Within PBE, C5SnN8 (I-4) is found to have a calculated direct band gap of 1.276 eV.
Within PBE, Ba2TiSnO6 (P4/mmm) (-1% biaxial strain in the (110) plane) is found to have a calculated direct band gap of 1.731 eV.
PbSiC2 (P-4m2) was studied in MS2, where its calculated direct band gap equals 1.080 eV.
orthorhombic tridymite (SiO2) (C2221) (+2% biaxial strain in the (001) plane, other dimensions held) was studied in HSE06@PBE, where its calculated direct band gap equals 7.210 eV. When unstrained SiO2 (P42/mnm) is measured, the optical gap is 8.75 eV (single crystal, 290 K, optical absorption threshold).
Within HSE06@PBE, Al4PAs2Sb (Pmm2) (+1% uniaxial strain along [001], other dimensions held) is found to have a calculated direct band gap of 1.631 eV.
TiSiO4 (Cmmm) (+0.75% biaxial strain in the (001) plane) was studied in HSEsol, where its calculated direct band gap equals 2.582 eV.
Within GW (G0W0@LDA), tetragonal BaTiO3 (P4mm) (+1.5% biaxial strain in the (100) plane) is found to have a calculated direct band gap of 3.906 eV. Experiment gives unstrained BaTiO3 (tetragonal, P4mm) a smallest direct gap of 3.05 eV (single crystal, 298 K, from k^2 extrapolation, optical absorption edge).
ScBN2 (P3m1) was studied in PBE0, where its calculated direct band gap equals 4.046 eV.
Within PBE, Ge3Si3N8 (P-6) (+1.5% biaxial strain in the (0001) plane, other dimensions held) is found to have a calculated direct band gap of 2.616 eV.
cubic SrTiO3 (+2.4% biaxial strain in the (110) plane) was studied in GW (G0W0@PBE), where its calculated direct band gap equals 3.365 eV. Experimentally, unstrained SrTiO3 (perovskite, Pm-3m) has a smallest direct gap of 3.75 eV (ellipsometry).
Within PBE, AlN (Fm-3m) is found to have a calculated direct band gap of 5.399 eV. Experimentally, AlN (F-43m) has a smallest direct gap of 5.93 eV (film, spectroscopic ellipsometry).
Within vdW-DF, ilmenite-type ZnSiO3 (R-3) (-1.5% uniaxial strain along [1-100]) is found to have a calculated direct band gap of 4.090 eV.